Crystal & Symmetry & System & Method & Remark & Volume [Å³ per atom] & measured \\
\hline
D023 zirconium trialuminide & I4/mmm & - & GGA-PBE & - & 17.5 & volume = 17.28 Å³/atom (diffraction) \\
Co7AgO8 & R-3m & - & PET-OMat-S (machine-learned potential) & doubtful: it relaxed to a cell whose proportions differ from the given one's by over 8% & 10.1 & - \\
argutite (germanium dioxide) & - & -1.2% uniaxial strain parallel to [001] & rSCAN & - & 9.3 & unstrained GeO2 (P42/mnm): volume = 9.20 Å³/atom (diffraction) \\
magnesium tin nitride & R3m & - & PBE+D3(BJ) & - & 14.5 & - \\
YScAlN3 & Imm2 & - & SevenNet-l3i5 (machine-learned potential) & - & 11.8 & - \\
C5Si & P3m1 & -1.5% biaxial strain in the (0001) plane & non-SCC DFTB+LJ (tight binding) & - & 7.6 & - \\
Ce2AsN2 & I4/mmm & 2 GPa & CHGNet 0.3.0 (machine-learned potential) & - & 18.3 & - \\
TiZr2SiO8 & Cmmm & - & MACE-MPA-0 (machine-learned potential) & - & 11.2 & - \\
GeBiSbS4 & R3m & - & r2SCAN+rVV10 & - & 23.9 & - \\
ordered AlTa0.5Nb0.5O4 & Pnc2 & under biaxial strain of +0.75% in the (100) plane & r²SCAN & - & 10.1 & - \\
PbTaS2 & P6_3/mmc & - & AM05 & - & 21.4 & - \\
ordered AlAs0.5Sb0.5 & R3m & +2% uniaxial strain parallel to [11-20] & SevenNet-0 (machine-learned potential) & - & 26.8 & - \\
yttrium scandate & Imma & - & MACE-MPA-0 (machine-learned potential) & - & 12.9 & - \\
kotoite-type Mg3B2O6 & - & - & PET-OMat-S (machine-learned potential) & - & 9.6 & volume = 9.29 Å³/atom (diffraction) \\
ZrTi3N4 & Pm-3m & - & r²SCAN & - & 10.3 & - \\
wurtzite aluminum nitride & P6_3mc & -2.25% uniaxial strain parallel to [11-20] & PET-OMat-S (machine-learned potential) & - & 10.5 & unstrained AlN (P63mc): volume = 10.43 Å³/atom (diffraction) \\
Co5Re3 & Pmm2 & under biaxial strain of +2.4% in the (010) plane & GGA-PBEsol & - & 12.4 & - \\
bismuth telluride & R-3m & - & PET-OMAD-S+D3(BJ) (machine-learned potential) & - & 31.5 & volume = 33.87 Å³/atom (diffraction) \\
TiVCN & R3m & +1.2% uniaxial strain parallel to [0001] & PET-OMAD-S (machine-learned potential) & - & 9.1 & - \\
ordered W0.5Mo0.5Al5 & P312 & under biaxial strain of -2% in the (0001) plane & EAM (force field) & - & 16.6 & - \\
PtNi3SiGe3 & Pm & -0.8% biaxial strain in the (001) plane & GGA-PBE & - & 14.2 & - \\
SnTa2CGe2 & I-4m2 & - & LAK & - & 22.4 & - \\
scandium niobate & P-4m2 & - & MACE-MPA-0 (machine-learned potential) & - & 10.9 & - \\
tungsten triselenide & P4/ncc & under biaxial strain of -0.5% in the (001) plane & r2SCAN+D3(BJ) & - & 28.4 & - \\